{"formula": "PtIrSi2", "sg": "No. 31", "case": "-2% biaxial strain parallel to (001)", "xc": "PBE", "average volume per atom [Å³ per atom]": 14.6}
{"formula": "Ag2PbO2", "sg": "No. 15", "xc": "r2SCAN", "average volume per atom [Å³ per atom]": 17.7, "observed": "volume = 17.30 Å³/atom (diffraction)"}
{"formula": "Nb2W2Se7Te", "sg": "No. 8", "case": "-3% biaxial strain parallel to (100)", "xc": "GFN1-xTB (tight binding)", "average volume per atom [Å³ per atom]": 17.4}
{"formula": "Sr2ZrTiO6", "sg": "No. 123", "case": "at 15 GPa", "xc": "PET-OMat-S (machine-learned potential)", "average volume per atom [Å³ per atom]": 12.4}
{"formula": "InTe", "sg": "I4/mcm", "case": "+3% biaxial strain in the (001) plane", "xc": "LDA", "average volume per atom [Å³ per atom]": 31.0, "observed": "unstrained InTe (Fm-3m): volume = 29.22 Å³/atom (diffraction)"}
{"formula": "InGa2AlO6", "sg": "No. 8", "xc": "PBEsol", "average volume per atom [Å³ per atom]": 11.2}
{"formula": "SrCaHfTiO6", "sg": "No. 216", "xc": "PBEsol", "average volume per atom [Å³ per atom]": 12.5}
{"formula": "ordered NiGe0.25Si0.75", "sg": "No. 6", "case": "-1.5% biaxial strain parallel to (001)", "xc": "PBE", "average volume per atom [Å³ per atom]": 12.4}
{"formula": "Si3Ge2Sn", "sg": "No. 156", "case": "-2.4% biaxial strain parallel to (10-10)", "xc": "SevenNet-0 (machine-learned potential)", "average volume per atom [Å³ per atom]": 22.9}
{"formula": "SnWS2Te2", "sg": "No. 156", "xc": "rev-vdW-DF2", "average volume per atom [Å³ per atom]": 23.6}
{"formula": "B8N7P", "sg": "Fmm2", "xc": "rev-vdW-DF2", "average volume per atom [Å³ per atom]": 9.8}
{"formula": "Na5LiSe6", "sg": "No. 189", "case": "uniaxial [001] strain of -0.8%", "xc": "PET-MAD-S 1.6 (machine-learned potential)", "average volume per atom [Å³ per atom]": 24.9}
{"formula": "Ge2ZrHfO6", "sg": "No. 123", "xc": "MACE-MPA-0 (machine-learned potential)", "average volume per atom [Å³ per atom]": 14.1}
{"formula": "ordered In0.2Sc0.8N", "sg": "No. 87", "xc": "PET-OMat-S (machine-learned potential)", "average volume per atom [Å³ per atom]": 11.8}
{"formula": "ZrNbC2", "sg": "No. 123", "xc": "PET-MAD-S 1.6 (machine-learned potential)", "average volume per atom [Å³ per atom]": 12.1}
{"formula": "HfGeO4", "sg": "P321", "case": "at 0.5 GPa", "xc": "PBEsol", "average volume per atom [Å³ per atom]": 21.0, "observed": "HfGeO4 (I41/a) at ambient pressure: volume = 10.34 Å³/atom (diffraction)"}